Simulation summary

Compound  Symmetry  System  Theory  Remark  Result  observed
rhombohedral GeLa2MgO6  R-3, No. 148  -  HSE12+SOC  -  computed bandgap energy 6.56 eV  -
tetragonal AsCoV  P4/nmm, No. 129  -  PET-OMat-S (machine-learned potential)  -  elastic tensor component C44 31.09 GPa; highest zone-center phonon frequency of the computed cell 304.7 1/cm; Poisson's ratio (Hill) 0.386  -
MoCo4  I4/m  -  optPBE-vdW  -  formation energy per atom 0.04 eV per atom  -
MgCd3Te4  P3m1  -  DFT (PBEsol)  -  formation energy per atom -0.49 eV per atom  -
Cs2TeF4Br2  I4/mmm  -  DFT (PBEsol)  -  one-third of the trace of the high-frequency dielectric tensor 2.772; zero-frequency electronic refractive index (directional average) 1.665; birefringence (n_e − n_o) 0.328  -
HfAlC2  P4/mmm  +2.4% uniaxial strain along [001], other dimensions held  PET-MAD-S 1.6 (machine-learned potential)  -  minimum optical phonon frequency ω_min at the Γ point (imaginary modes negative) 224.8 1/cm  -
cubic BaLu2Se4  Fd-3m, No. 227  -  AM05  without LO-TO splitting  highest Γ-point phonon frequency 198 1/cm  -
NiWSe4  P2/c  -  PBEsol+SOC  -  mean density of states in a window of roughly ±0.4 eV centred on E_F 0.660 states/eV per atom  -
orthorhombic lanthanum yttriate  Pnma, No. 62  at 9 GPa  HSE06 hybrid DFT  -  computed bandgap energy 6.37 eV  -
monoclinic Ba2Cu2O3  C2/m, No. 12  -  AK13  -  electron band mass 1.07 mₑ  -
cubic AuTiZn2  Fm-3m, No. 225  -  rSCAN  -  formation energy per atom -0.23 eV per atom  -
RhIr2Mg3  P4/mmm  on the lattice of RhNi2Mg3  optB88-vdW  -  computed bandgap energy 0.00 eV  -
tetragonal AgMgZn2  I4/mmm, No. 139  -  HSE12  -  V/N 16.6 Å3/atom  -
Ag2ZnSiS4  I-42m  -  r2SCAN meta-GGA  -  reciprocal of the direction-averaged inverse hole effective mass 1.088 mₑ  -
LaScO2S  P4mm  -  DFT (PBEsol)  -  birefringence (n_e − n_o) -0.041  -
tetragonal Nb2Ru3Ti  P4/mmm, No. 123  -  PET-OMAD-S (machine-learned potential)  without LO-TO splitting  highest Γ-point phonon frequency 290 1/cm  -
trigonal Hf2Se4Te2V  P3m1, No. 156  -  PBEsol+SOC  -  total magnetic moment per atom 0.13 μB/atom  -
cubic LaNbO6Sr2  Fm-3m, No. 225  -  HSE06+BSE  doubtful  electron–hole binding energy of the lowest direct excitonic state 0.698 eV; E_X (lowest bright state) 4.053 eV; n_BSE(589 nm) 2.203  -
monoclinic CGe3Si3Sn  Cm, No. 8  -  PET-OMAD-S (machine-learned potential)  -  bulk modulus K 86 GPa  -
tetragonal AsPd2SiSr  I4mm, No. 107  -  PET-OMAD-S (machine-learned potential)  -  V/N 18.6 Å3/atom  -
tetragonal ordered In0.8Al0.2Bi  I-4, No. 82  -  r2SCAN meta-GGA  -  V/N 37.2 Å3/atom  -
Sn4SiGe3  R3m  -  HSE06 hybrid DFT  -  V/N 28.4 Å3/atom  -
monoclinic ordered InTe0.25S0.75  Pm, No. 6  -  DFT (PBEsol)  -  formation energy per atom -0.44 eV per atom  -
L21 AlFe2Nb  -  -1% biaxial strain in the (110) plane  DFT (PBEsol)  -  strain energy per atom 3.965 meV/atom; average in-plane stress (σ_xx + σ_yy)/2 (tensile > 0) -4.791 GPa  -
hexagonal CHfInTa  P-6m2, No. 187  -  HSE06 hybrid DFT  -  V/N 16.3 Å3/atom  -
3R-molybdenum(IV) selenide  -  +0.75% uniaxial strain along [11-20]  HSE06+D3(BJ)  -  computed bandgap energy 1.37 eV  MoSe2 (3-layer polytype, R3m): optical gap 1.51 eV (nanostructure, 2 layers, photoluminescence)
Zn4Se3Te  P3m1  -  Stillinger-Weber (force field)  -  minimum optical phonon frequency ω_min at the Γ point (imaginary modes negative) 48.73 1/cm  -
monoclinic InNaTe2  C2, No. 5  -  DFT (PBEsol)  -  isotropic aggregate V_S 1.477 km s⁻¹; θ_D^el 154.6 K  -
Ni2CuGa4  I4/mmm  -  HSE06 hybrid DFT  -  V/N 13.7 Å3/atom  -
orthorhombic AsPRb2Se6  Imm2, No. 44  -  r2SCAN meta-GGA  doubtful: the cell and its end members may not have kept one structure  mixing energy relative to RbPSe3 and RbAsSe3 in the Immm structure 1.133 meV/atom  -
tetragonal B2GeMgN4  I-42m, No. 121  -1.2% uniaxial strain along [100]  MACE-MPA-0 (machine-learned potential)  -  strain energy per atom 0.816 meV/atom; uniaxial tensile stress (negative in compression) -2.493 GPa  -
CsAg2CeCl6  R3  on the lattice of CsNa2CeCl6  MACE-MPA-0 (machine-learned potential)  -  minimum optical phonon frequency ω_min at the Γ point (imaginary modes negative) -48.18 1/cm  -